First-principles data

Task: estimate the MACE-MPA-0 (machine-learned potential) result for Ba2SrReO6 in C2/m.
Answer: formation energy -2.59 eV/atom

Task: estimate the GGA-PBEsol result for MoIr in P4/mmm.
Answer: volume 14.5 Å³/atom
In experiments on MoIr (Pmma), the volume is 14.64 Å³/atom (diffraction).

Task: estimate the r²SCAN result for a neutral vacancy on the titanium sublattice (VTi) in Ti2MoRh9 in P4/mmm (vs. pure elements, 48 atoms/cell).
Answer: formation energy 4.84 eV

Task: estimate the GGA-PBEsol result for CdMgZnO3 in Cmc2_1.
Answer: electron effective mass 0.20 m_e

Q: What does r2SCAN+SOC give for a LaTiAlGe2(100) slab in I-4m2 (8.1 Å thick) (remark: doubtful: it includes the strain energy of another functional's geometry)?
A: The surface energy is 1.39 J/m2.

Task: estimate the PET-OMat-S (machine-learned potential) result for Pb3Sn2S5 in C2/m.
Answer: formation energy -0.50 eV/atom

Task: estimate the MACE-MPA-0+D3(BJ) (machine-learned potential) result for Ca2Al2O5 in Ima2.
Answer: formation energy -3.28 eV/atom
In the lab, Ca2Al2O5 (phase not stated) shows a formation enthalpy of -707 kcal/mol (298 K).

Q: What does GGA-PBEsol give for K2Na2Ag2SbBi in Pm?
A: The mean distance from Na to its 15 nearest neighbours is 3.740 Å and the mean distance from K to its 15 nearest neighbours is 3.733 Å.

Task: estimate the HSE result for a wurtzite-stannite Ag2ZnSiS4(110) slab (10.0 Å thick).
Answer: calculated smallest direct gap 3.092 eV
In the lab, bulk Ag2ZnSiS4 (Pc) shows an optical gap of 3.28 eV (at an unstated temperature, by diffuse reflectance spectroscopy).

Task: estimate the sX-LDA result for Sr2AuZn4Al3 in P-4m2.
Answer: density of states within about 0.4 eV of the Fermi level 0.400 states/eV per atom

Q: What does PET-OMat-S (machine-learned potential) give for MnFe5Sn2 in Amm2?
A: The transverse speed of sound in a polycrystal is 2.675 km/s and the elastic Debye temperature is 367.1 K.

Task: estimate the HSE result for a dimolybdenum carbide(010) slab in Pnnm (7.8 Å thick).
Answer: calculated band gap 0.00 eV
Experiment gives bulk MoC0.5 (alloy, β, hexagonal, P63/mmc) a band gap of 0 eV (a metal, no gap).